Computed values

- K5NBr2 [P4/mmm], at 0.5 GPa: PBE volume 33 Å³/atom
- CuAl4 [No. 139]: PET-OMat-S (machine-learned potential) volume 15 Å³/atom
- gallium monoarsenide (GaAs), at a pressure of 4 GPa: CHGNet 0.3.0 (machine-learned potential) volume 22 Å³/atom; vs experiment: GaAs (F-43m) at ambient pressure: volume 22.59 Å³/atom (diffraction)
- rock-salt LaN [Fm-3m]: PBEsol volume 18 Å³/atom; vs experiment: volume 18.50 Å³/atom (diffraction)
- Co3Pt2Cu3 [No. 99], biaxial ε∥ = -3%, (001) plane: PBEsol volume 12 Å³/atom
- K2NiF4-type calcium orthosilicate, biaxial ε∥ = -1%, (110) plane: rigid-ion Morse (force field) volume 11 Å³/atom; vs experiment: unstrained Ca2SiO4 (P21/c): volume 12.33 Å³/atom (diffraction)
- PbCaTi2O6 [No. 121]: LDA volume 11 Å³/atom
- Sn2PbSi [No. 160]: PBE volume 34 Å³/atom
- AgTlSe2 [No. 122]: PET-OMat-S (machine-learned potential) volume 30 Å³/atom; vs experiment: AgTlSe2 (P-31m): volume 28.01 Å³/atom (diffraction)
- hafnium germanate (HfGeO4) [No. 65], biaxial ε∥ = +3%, (001) plane: SevenNet-l3i5 (machine-learned potential) volume 12 Å³/atom; vs experiment: unstrained HfGeO4 (I41/a): volume 10.34 Å³/atom (diffraction)
- MoPt2 [Immm]: EAM (force field) volume 15 Å³/atom; vs experiment: volume 15.06 Å³/atom (diffraction)
- Li2PbSn [No. 123], +1.5% uniaxial strain parallel to [110]: PBE volume 22 Å³/atom
- GaAlAsSb [P3m1]: r2SCAN volume 26 Å³/atom
- dirubidium telluride (Rb2Te) [No. 194], at a pressure of 4.5 GPa: LDA volume 32 Å³/atom
- SnGe2O6 [No. 5]: PBEsol volume 15 Å³/atom
- Mg4HgO5 [Immm]: SevenNet-l3i5+D3(BJ) (machine-learned potential) volume 11 Å³/atom
- CuBiSCl2 [No. 63], -1% uniaxial strain parallel to [100]: LDA volume 20 Å³/atom; vs experiment: unstrained CuBiSCl2 (Cmcm): volume 21.81 Å³/atom (diffraction)
- Cd5S2Se2Te [No. 119]: PBEsol volume 28 Å³/atom
- Hf2Zr3Ti2N7 [No. 12], -3% uniaxial strain parallel to [001]: SevenNet-0 (machine-learned potential) volume 11 Å³/atom
- TiNbO4 [Cmmm]: SevenNet-l3i5 (machine-learned potential) volume 11 Å³/atom
- antifluorite sodium monosulfide, biaxial ε∥ = -0.8%, (001) plane: PBE volume 23 Å³/atom; vs experiment: unstrained Na2S (Fm-3m): volume 23.39 Å³/atom (diffraction)
- In4Ga3P6As [No. 8]: r2SCAN volume 24 Å³/atom
- TiVO4 [No. 11]: PBEsol volume 16 Å³/atom
- KLi2AuO2 [No. 40]: MACE-MPA-0 (machine-learned potential) volume 16 Å³/atom
- HfZrSi2O8 [No. 82]: MACE-MPA-0 (machine-learned potential) volume 10 Å³/atom
- Co2HfSi2 [No. 139], biaxial ε∥ = -1.5%, (001) plane: PBE volume 13 Å³/atom
- tetrataenite (NiFe): SevenNet-l3i5 (machine-learned potential) volume 11 Å³/atom; vs experiment: volume 11.49 Å³/atom (diffraction)
- HgSe [P3221]: optB88-vdW volume 26 Å³/atom; vs experiment: HgSe (F-43m): volume 28.15 Å³/atom (diffraction)
- Hf4Al2CN [No. 164], biaxial ε∥ = -2.4%, (0001) plane: PBE volume 16 Å³/atom
- KHgCO3F [No. 187]: PET-OMat-S (machine-learned potential) volume 16 Å³/atom
- Pb2SnSe2Te [No. 156], at a pressure of 1.5 GPa: PBEsol volume 29 Å³/atom
- ScP2S4I [No. 123], at a pressure of 4.5 GPa: PET-MAD-S 1.6 (machine-learned potential) volume 23 Å³/atom